{"formula": "LuRuZn2", "sg": "I4/mmm", "xc": "PBEsol", "remark": "without LO-TO splitting", "highest Γ-point phonon frequency [cm⁻¹]": 208}
{"formula": "SiSSe", "sg": "C2/m", "xc": "HSE06+D3", "remark": "without LO-TO splitting", "highest Γ-point phonon frequency [cm⁻¹]": 590}
{"formula": "Hf3Zr", "sg": "P-6m2", "xc": "PET-OMat-S (machine-learned potential)", "remark": "without LO-TO splitting", "highest Γ-point phonon frequency [cm⁻¹]": 127}
{"formula": "gadolinium pyrosilicate", "sg": "C2/m", "case": "at 20 GPa", "xc": "rigid-ion Morse (force field)", "remark": "doubtful: it relaxed to a cell whose proportions differ from the given one's by over 8%; without LO-TO splitting", "highest Γ-point phonon frequency [cm⁻¹]": 1076}
{"formula": "Cd5Se3Te2", "sg": "R3m", "xc": "r2SCAN", "remark": "without LO-TO splitting", "highest Γ-point phonon frequency [cm⁻¹]": 194}
{"formula": "alpha-oxygen (O)", "xc": "LDA", "remark": "without LO-TO splitting", "highest Γ-point phonon frequency [cm⁻¹]": 1603}
{"formula": "Mg3HgSe2Te2", "sg": "R3m", "xc": "PET-OMat-S+D3(BJ) (machine-learned potential)", "remark": "without LO-TO splitting", "highest Γ-point phonon frequency [cm⁻¹]": 307}
{"formula": "ferric selenide", "sg": "R-3c", "xc": "PET-OMat-S (machine-learned potential)", "remark": "without LO-TO splitting", "highest Γ-point phonon frequency [cm⁻¹]": 279}
{"formula": "VPbO2", "sg": "R-3m", "case": "+2% uniaxial strain along [11-20]", "xc": "r2SCAN", "remark": "doubtful: the cells may be in different spin or electronic states, so their differences needn't come from the stated change; without LO-TO splitting", "highest Γ-point phonon frequency [cm⁻¹]": 515}
{"formula": "CClF3", "sg": "Cmc21", "case": "at 4 GPa", "xc": "MACE-MPA-0+D3(BJ) (machine-learned potential)", "remark": "without LO-TO splitting", "highest Γ-point phonon frequency [cm⁻¹]": 1066}
{"formula": "TiTaSb", "sg": "I4/mmm", "case": "+1.8% shear strain between [001] and [110]", "xc": "HSE06", "remark": "without LO-TO splitting", "highest Γ-point phonon frequency [cm⁻¹]": 253}
{"formula": "Si3H12GaN", "sg": "R3m", "xc": "rVV10", "remark": "without LO-TO splitting", "highest Γ-point phonon frequency [cm⁻¹]": 2220}
{"formula": "BaSrAgBi", "sg": "F-43m", "case": "at 6 GPa", "xc": "GAM", "remark": "without LO-TO splitting", "highest Γ-point phonon frequency [cm⁻¹]": 123}
{"formula": "In2Al2NSb3", "sg": "P-4m2", "xc": "GAM", "remark": "without LO-TO splitting", "highest Γ-point phonon frequency [cm⁻¹]": 325}
{"formula": "Pd3In", "sg": "Pm-3m", "xc": "HSE06", "remark": "without LO-TO splitting", "highest Γ-point phonon frequency [cm⁻¹]": 193}
{"formula": "α-TiCr2", "case": "+1% uniaxial strain along [111]", "xc": "LDA", "remark": "without LO-TO splitting", "highest Γ-point phonon frequency [cm⁻¹]": 440}
{"formula": "Sc2Te3", "sg": "C2/c", "case": "at 4 GPa", "xc": "PET-OMAD-S (machine-learned potential)", "remark": "without LO-TO splitting", "highest Γ-point phonon frequency [cm⁻¹]": 269}
{"formula": "Cd4MgS4Se", "sg": "R3m", "case": "+0.8% biaxial strain in the (11-20) plane", "xc": "r2SCAN", "remark": "without LO-TO splitting", "highest Γ-point phonon frequency [cm⁻¹]": 363}
{"formula": "delafossite silver indium oxide", "measured": "highest zone-centre phonon 614 cm⁻¹ (3-layer polytype, powder, Raman)", "xc": "r2SCAN", "remark": "without LO-TO splitting", "highest Γ-point phonon frequency [cm⁻¹]": 612}
{"formula": "AuBO2", "sg": "Cc", "xc": "r2SCAN", "remark": "without LO-TO splitting", "highest Γ-point phonon frequency [cm⁻¹]": 1347}
{"formula": "TaGe2", "sg": "P6222", "case": "+1.5% shear strain between [0001] and [1-100]", "xc": "PBEsol", "remark": "without LO-TO splitting", "highest Γ-point phonon frequency [cm⁻¹]": 251}
{"formula": "Ba2LiAuAs2", "sg": "P-6m2", "xc": "PBEsol", "remark": "without LO-TO splitting", "highest Γ-point phonon frequency [cm⁻¹]": 350}
{"formula": "BaMg6In2", "sg": "P4/mmm", "xc": "HSE06", "remark": "without LO-TO splitting", "highest Γ-point phonon frequency [cm⁻¹]": 242}
{"formula": "SnHf3CGe3", "sg": "P3m1", "case": "on the lattice of SnPb3CGe3", "xc": "PBEsol", "remark": "without LO-TO splitting", "highest Γ-point phonon frequency [cm⁻¹]": 612}
{"formula": "WMoPtAl", "sg": "F-43m", "case": "on the lattice of WMoNiAl", "xc": "PBEsol", "remark": "without LO-TO splitting", "highest Γ-point phonon frequency [cm⁻¹]": 337}
{"formula": "NiAuIn", "sg": "Imma", "case": "+3% uniaxial strain along [010], other dimensions held", "xc": "PBEsol", "remark": "without LO-TO splitting", "highest Γ-point phonon frequency [cm⁻¹]": 237}
{"formula": "LuAlCl6", "sg": "C2", "xc": "MACE-MPA-0+D3(BJ) (machine-learned potential)", "remark": "without LO-TO splitting", "highest Γ-point phonon frequency [cm⁻¹]": 352}
{"formula": "MgAl2SnO6", "sg": "R3", "case": "+1.5% biaxial strain in the (0001) plane, other dimensions held", "xc": "r2SCAN", "remark": "without LO-TO splitting", "highest Γ-point phonon frequency [cm⁻¹]": 685}
{"formula": "Ba4As2ClBr", "sg": "P2/m", "xc": "PBEsol", "remark": "without LO-TO splitting", "highest Γ-point phonon frequency [cm⁻¹]": 151}
{"formula": "Y2SbO2", "sg": "I4/mmm", "case": "on the lattice of Y2BiO2", "xc": "r2SCAN", "remark": "without LO-TO splitting", "highest Γ-point phonon frequency [cm⁻¹]": 533}
{"formula": "V3IrPt2", "sg": "C2/m", "xc": "PBEsol", "remark": "without LO-TO splitting", "highest Γ-point phonon frequency [cm⁻¹]": 260}
{"formula": "magnesium boron nitride", "sg": "P4/mmm", "xc": "r2SCAN", "remark": "without LO-TO splitting", "highest Γ-point phonon frequency [cm⁻¹]": 1778}